PET-OMAD-S (machine-learned potential) gives ditantalum silicide (Ta₂Si) in I4/mcm (remark: without LO-TO splitting) a maximum zone-center phonon frequency (no LO-TO splitting) of 409 cm⁻¹.
GGA-PBEsol predicts that antifluorite Li2Se in Fm-3m (remark: without LO-TO splitting) has a maximum zone-center phonon frequency (no LO-TO splitting) of 353 cm⁻¹.
GGA-PBEsol predicts that InAl₂P₃ in Imm2 (remark: without LO-TO splitting) has a maximum zone-center phonon frequency (no LO-TO splitting) of 438 cm⁻¹.
GGA-PBEsol gives zinc-blende ZnSe (P = 2 GPa) (remark: without LO-TO splitting) a maximum zone-center phonon frequency (no LO-TO splitting) of 220 cm⁻¹. Experiment gives ZnSe (zinc blende, F-43m) at ambient pressure a highest zone-centre phonon of 205 cm⁻¹ (powder, 300 K, Raman scattering).
PET-OMat-S (machine-learned potential) gives Mg₃S₂ in R32 (remark: without LO-TO splitting) a maximum zone-center phonon frequency (no LO-TO splitting) of 283 cm⁻¹.
PET-OMAD-S (machine-learned potential) predicts that BaPd in Cmcm (remark: without LO-TO splitting) has a maximum zone-center phonon frequency (no LO-TO splitting) of 124 cm⁻¹.
PET-OMat-S (machine-learned potential) gives rock-salt lanthanum monosulfide in Fm3̄m (biaxially strained by -0.8% in the (001) plane) (remark: without LO-TO splitting) a maximum zone-center phonon frequency (no LO-TO splitting) of 262 cm⁻¹.
DFT-LDA predicts that NbWMoNi in F4̄3m (remark: without LO-TO splitting) has a maximum zone-center phonon frequency (no LO-TO splitting) of 230 cm⁻¹.
GGA-PBEsol gives fluorite-type AuGa₂ ([001] axis strained by +2.4%, remaining dimensions unchanged) (remark: without LO-TO splitting) a maximum zone-center phonon frequency (no LO-TO splitting) of 144 cm⁻¹.
GGA-PBEsol predicts that Hf₄CN₂ in I4/mmm (remark: without LO-TO splitting) has a maximum zone-center phonon frequency (no LO-TO splitting) of 655 cm⁻¹.
GGA-PBEsol gives TiZn₃ in Fm3̄m (remark: without LO-TO splitting) a maximum zone-center phonon frequency (no LO-TO splitting) of 249 cm⁻¹.
GGA-PBEsol gives C16 Al₂Cu (P = 6 GPa) (remark: without LO-TO splitting) a maximum zone-center phonon frequency (no LO-TO splitting) of 357 cm⁻¹.
r2SCAN meta-GGA predicts that Ag₂CuAl in I4̄m2 (remark: without LO-TO splitting) has a maximum zone-center phonon frequency (no LO-TO splitting) of 230 cm⁻¹.
GGA-PBEsol predicts that GaAl2P2Sb in I-4m2 (remark: without LO-TO splitting) has a maximum zone-center phonon frequency (no LO-TO splitting) of 412 cm⁻¹.
r2SCAN meta-GGA predicts that TiHfCN in P4/mmm (remark: without LO-TO splitting) has a maximum zone-center phonon frequency (no LO-TO splitting) of 632 cm⁻¹.
GGA-PBEsol predicts that β-HGaO2 in Pmn21 (remark: without LO-TO splitting) has a maximum zone-center phonon frequency (no LO-TO splitting) of 2075 cm⁻¹.